Td-tungsten ditelluride
functional: r²SCAN+rVV10
remark: without LO-TO splitting
ω_max(Γ): 240 cm-1

magnesium aluminate spinel (Fd-3m, #227)
functional: DFT (r2SCAN)
remark: the highest polar mode's
zone-center TO phonon frequency: 680 cm-1

AlH3 (aluminum hydride) (R-3c, #167)
functional: DFT (r2SCAN)
atomic volume: 8.3 Å³/atom
measured: AlH3 (Pnnm): volume = 9.52 Å³/atom (293 K, diffraction)

Nd3Te4 (I-43d)
functional: revTPSS
heat of formation: -1.54 eV per atom

α-tin selenide (Pnma, #62)
functional: r²SCAN0
isotropic modulus of rigidity: 17.2 GPa
Young's modulus of a randomly oriented polycrystal: 41.4 GPa
isotropic transverse contraction ratio: 0.206
elastic stiffness constant C11: 37.5 GPa
elastic stiffness constant C12: 9.3 GPa
elastic stiffness constant C13: 9.0 GPa
measured: shear modulus = 16 GPa (α), Young's modulus = 26.4 GPa (ultrasonic pulse echo), Poisson's ratio = 0.22 (α)

BaZnP2O7 (barium zinc pyrophosphate) (P-1, #2)
functional: B3LYP
high-frequency relative permittivity: 2.66

Li2EuGeS4 (I-42m, #121)
functional: vdW-DF3-opt2
unit-cell parameter a: 6.512 Å
lattice parameter c: 7.563 Å
measured: a = 6.545, c = 7.696 Å (tetragonal, 173 K)

zinc-blende CdSe (F-43m)
functional: DFT-PBE
heat of formation: -0.63 eV per atom
measured: CdSe (α, P63mc): formation enthalpy = -142.6 kJ/mol (298.15 K, Knudsen/torsion effusion)